rVV10 predicts that TeBr3 in Cm, monoclinic has a volume of 33.9 Å3/atom.

r2SCAN+D3(BJ) predicts that HfZrS4 in P2/m (-0.8% biaxial strain in the (001) plane) has a volume of 22.1 Å3/atom.

HSE03 predicts that BaRh in P6_3/mmc, hexagonal has a volume of 30.1 Å3/atom.

r2SCAN+D3(BJ) predicts that monoclinic silicon monoarsenide (at p = 3 GPa) has a volume of 20.8 Å3/atom.

r2SCAN meta-GGA predicts that ScNi2P2 in P-3m1, trigonal has a volume of 14.3 Å3/atom.

r2SCAN meta-GGA gives AlB2N3 in I-4m2, tetragonal (at p = 3 GPa) a volume of 7.2 Å3/atom.

r2SCAN+D3(BJ) gives PdO2 (palladium(IV) oxide) in R-3m, rhombohedral a volume of 11.5 Å3/atom.

PET-OMat-S (machine-learned potential) predicts that InGa2S2 in R3m has a volume of 22.1 Å3/atom.

DFT-LDA predicts that AuAg3 in P-6m2, hexagonal has a volume of 16.3 Å3/atom.

Experiment gives Cs3AuO (P63/mmc) a volume of 37.49 Å³/atom (diffraction). SevenNet-0+D3(BJ) (machine-learned potential) predicts that Cs3AuO in P63/mmc has a volume of 36.8 Å3/atom.

In experiments on unstrained CdS (F-43m), the volume is 24.81 Å³/atom (diffraction). Stillinger-Weber (force field) predicts that zinc-blende CdS in F-43m (-1% uniaxial strain along [001]) has a volume of 24.7 Å3/atom.

DFT (PBEsol) predicts that ScAgPdIn in F-43m has a volume of 17.8 Å3/atom.

r2SCAN meta-GGA predicts that C4Nb7Mo in P3m1, trigonal has a volume of 13.9 Å3/atom.

SG4 predicts that Fr2RbH3 in I4/mmm, tetragonal ((100) biaxial strain, ε = -3%) has a volume of 29.3 Å3/atom.

DFT (PBEsol) gives ordered Sn0.25Si0.75 in R-3m, rhombohedral ((0001) biaxial strain, ε = -1.5%) a volume of 22.8 Å3/atom.

DFT (PBEsol) gives SrCuPtGe2 in I-4m2, tetragonal a volume of 18.9 Å3/atom.

MACE-MPA-0 (machine-learned potential) predicts that HfZrGe in P4/nmm, tetragonal has a volume of 19.9 Å3/atom.

r2SCAN meta-GGA predicts that ordered CaInI2.5Cl0.5 in Amm2, orthorhombic has a volume of 38.3 Å3/atom.

r2SCAN+SOC predicts that Pb2SeTe in Pmmn has a volume of 32.0 Å3/atom.

DFT (PBEsol) gives K3ZnF6 in P-1, triclinic ((001) biaxial strain, ε = +1.5%) a volume of 16.5 Å3/atom.

In the lab, V3Sn (Pm-3n) shows a volume of 15.35 Å³/atom (diffraction). HSE06 hybrid DFT gives V3Sn in P4/mmm, tetragonal a volume of 14.9 Å3/atom.

r2SCAN meta-GGA gives Al3BAs4 in Pmm2, orthorhombic a volume of 20.4 Å3/atom.

DFT (PBEsol) predicts that Cu2CdGeSeTe3 in Cm, monoclinic has a volume of 26.5 Å3/atom.

B3LYP gives Cu2ZnGeS2Se2 in Fmm2, orthorhombic a volume of 21.5 Å3/atom.

DFT (PBEsol) gives CdScSe2 in R-3m, rhombohedral a volume of 22.0 Å3/atom.

r2SCAN meta-GGA gives Pd7PtB4 in Cm, monoclinic a volume of 12.7 Å3/atom.

HSEsol gives La2ScAg3 in P4/mmm, tetragonal a volume of 24.3 Å3/atom.

HSE06 hybrid DFT gives SrMgPtGe2 in I-4m2, tetragonal ((001) biaxial strain, ε = +2.25%) a volume of 21.1 Å3/atom.

r2SCAN+rVV10 predicts that LiAgAl2Te2Se2 in C2, monoclinic has a volume of 26.3 Å3/atom.

SevenNet-0 (machine-learned potential) predicts that TaTiVN3 in P-6, hexagonal has a volume of 10.8 Å3/atom.

HSE06 hybrid DFT gives Al2InGaAsSb3 in Amm2 a volume of 29.0 Å3/atom.

DFT-LDA predicts that Pb4HgSe2Te3 in R3m, rhombohedral has a volume of 28.9 Å3/atom.